DFT results

HISS run on Cd3STe2(11-20) surface (P3m1), 11.1 Å thick film finished: calculated E_g^dir = 2.321 eV
DFT-HSE06 run on CsZnAs(010) surface (C2/m), 10.4 Å thick film finished: calculated E_g^dir = 1.756 eV
rev-vdW-DF2 run on KSrRhH6 (F-43m) finished: calculated E_g^dir = 2.949 eV
DFT-HSE06 run on NaSrBi, (10-10) film, about 7 Å thick (on the ordered crystal's own axes) finished: calculated E_g^dir = 0.556 eV
HISS run on Sr2CdSb2(100) surface (Cmc21), 7.1 Å thick film finished: calculated E_g^dir = 1.001 eV
optB88-vdW run on SnHg3S4(100) surface (I-42m), 6.0 Å thick film finished: calculated E_g^dir = 1.667 eV
WC run on MgHgS2 (R-3m) finished: calculated E_g^dir = 1.767 eV
HSE06+D3 run on SnSe2 (R-3m), isolated sheet, N = 5 layers finished: calculated E_g^dir = 1.531 eV; vs lab value: bulk SnSe2 (P-3m1): smallest direct gap = 1.62 eV (optical measurement)
DFT-HSE06 run on Ca3Ga2O6(101) surface (I4/mmm), 3.7 Å thick film finished: calculated E_g^dir = 3.710 eV
DFT-HSE06 run on alpha-GaBr2 finished: calculated E_g^dir = 4.034 eV
DFT (LDA) run on PbVAsO6(11-20) surface (P312), 5.0 Å thick film finished: calculated E_g^dir = 2.621 eV
HISS run on CsTeSe3 (P21/c) finished: calculated E_g^dir = 2.086 eV
PBEsol+D3 run on In4GaAs5(100) surface (I-4), 14.2 Å thick film finished: calculated E_g^dir = 0.796 eV; vs lab value: Ga0.2In0.8As (alloy, F-43m): band gap = 0.51 eV (film, 300 K, direct, epitaxial single crystal on (100) GaAs, n = 1e17 to 1e18 cm-3, electroreflectance)
optB88-vdW run on SrGeN2 (P21/c) finished: calculated E_g^dir = 2.854 eV
HISS run on RbK4F5(110) surface (C2/m), 10.8 Å thick film finished: calculated E_g^dir = 6.812 eV
TASK run on CdAs2(001) surface (P41212), 15.4 Å thick film finished: calculated E_g^dir = 1.968 eV